Calculated properties

crystal & symmetry & system & observed & functional & remark & result \\
\hline
ScMn2B2 & I4/mmm & - & - & DFT (r2SCAN) & - & G-modulus 121 GPa; Young's modulus of elasticity 283 GPa \\
Sr3CuRhO6 & C2/c & (010) surface & - & DFT (r2SCAN) & - & surface energy 1.1 J/m^2 \\
Ta2Mn & I4/mmm & - & - & DFT (r2SCAN) & - & ΔHf -0.1 eV/atom \\
CsCdAs & P4/nmm & - & - & r2SCAN+rVV10 & - & relative total energy ΔE of the half-Heusler structure 549 meV per atom \\
Al2Si2O7 & C2/c & - & Al2Si2O7 (metakaolinite): density = 2.6 g/cm³ (298 K) & derived from the RPA on the volume (on r2SCAN's orbitals) & - & density calculated in the random-phase approximation 3.166 g/cm^3 \\
Li4BaSb2 & R-3m & - & - & hybrid DFT (HSE06) & - & bulk modulus K at the HSE06 level 31 GPa; G_HSE06 25 GPa; Young's modulus calculated with HSE06 59 GPa \\
LaScGe & I4/mmm & - & - & DFT (PBEsol) & - & K0 63 GPa \\
CaSc4O6 & Cmcm & - & - & DFT (r2SCAN) & - & ρ_calc 4.11 g/cm^3; energy above the lowest-energy combination of other phases 50 meV per atom; E_coh 6.67 eV/atom; density of states at the Fermi energy 0.32 per eV per atom \\
β-ZnMoO4 & - & - & - & r2SCAN+U & - & K0 150 GPa \\
YPt2In & Fm-3m & - & - & r2SCAN+rVV10 & - & cell volume per atom 19 A^3/atom \\
Sc4SiN3 & P6_3/mmc & (10-12) facet & - & DFT (r2SCAN) & - & vacuum work function 3.1 eV \\
alpha-Li3BO3 & - & - & volume = 8.74 Å³/atom (diffraction) & r2SCAN+rVV10 & - & cell volume per atom 8 A^3/atom \\
CdAl4As4S & R3m & - & - & hybrid DFT (HSE06) & - & computed Eg 2.2 eV \\
Ca2GeSiN4 & I-42m & (110) facet & - & DFT (r2SCAN) & - & surface energy 0.4 J/m^2 \\
Bi2CuFeO6 & R3 & - & - & a test of r2SCAN+U's magnetic order (no splitting calculated) & not an altermagnet & mean AM spin splitting at the HSE06 level 0.000 eV \\
Tl8S3I2 & C2/m & (001) facet & - & r2SCAN+rVV10 & perhaps lowered by a distortion & surface energy 0.2 J/m^2 \\
half-Heusler TiPtSn & - & - & - & hybrid DFT (HSE06) & - & net magnetic moment μ 0.0 μB/atom \\
HfNb5C6 & C2/m & - & - & DFT (r2SCAN) & - & G-modulus 211 GPa; Young's modulus of elasticity 513 GPa \\
Fe3C-type Pt3Si & - & - & Pt3Si (phase not stated): formation enthalpy = -210.9 kJ/mol & DFT (r2SCAN) & - & ΔHf -0.5 eV/atom \\
Ti4N & C2/m & - & - & DFT (r2SCAN) & - & K0 151 GPa \\
Th2Ni2Pd & P4/mbm & - & - & derived from the RPA on the volume (on r2SCAN's orbitals) & - & thorium mass per unit volume (RPA) 7.71 g/cm^3 \\
Pb2Bi2Po2S3 & P-3m1 & - & - & r2SCAN with spin-orbit coupling & - & signed inversion gap at the r2SCAN level (positive if normal, negative if inverted) -0.56 eV \\
Al2VO5 & C2/c & - & - & r2SCAN+U+rVV10 & - & largest local moment 0.79 Bohr magnetons; magnetic polarization J 0.00 T; lowest energy among non-FM spin configurations, referenced to FM -2 meV per magnetic atom \\
calcite-type AlBO3 & - & - & - & GW (G0W0@r2SCAN) & - & computed Eg 9.4 eV \\
Tl2Hg3Te4 & C2/c & - & - & r2SCAN+rVV10 & - & G-modulus 13 GPa; Young's modulus of elasticity 32 GPa \\
LiMgAlH6 & P321 & - & - & r2SCANh & - & computed Eg 4.7 eV \\
Mn2FeGe3 & P2_12_12_1 & double counting: fixed, bands: pbesol, kelvin: 600 & - & PBEsol+DMFT at 600 K with a fixed double counting, paramagnetic & - & paramagnetic DMFT band gap 0.0 eV; long-lived local magnetic moment (DMFT) 2.06 Bohr magnetons; largest DMFT instantaneous local moment m_inst along the spin quantisation axis 2.70 Bohr magnetons \\
orthorhombic BeSiN2 & - & (120) facet & - & r2SCAN+rVV10 & - & surface energy 2.8 J/m^2 \\
FeB-type MnB & Pnma & - & volume = 8.59 Å³/atom (300 K, diffraction) & r2SCAN+rVV10 & - & cell volume per atom 8 A^3/atom \\
InAsSe & Pnma & - & - & AMSET (on r2SCAN's bands) & - & electron mobility in the cell 274.5 cm²/(V s); hole mobility in the cell 61.7 cm²/(V s) \\
Hf3SnO8 & P1 & - & - & DFT (r2SCAN) & - & ρ_calc 9.29 g/cm^3; energy above the lowest-energy combination of other phases 34 meV per atom; E_coh 7.04 eV/atom \\
CaAlSi2 & P-3m1 & - & - & hybrid DFT (HSE06) & - & bulk modulus K at the HSE06 level 62.7 GPa; G_HSE06 39 GPa; Young's modulus calculated with HSE06 96 GPa \\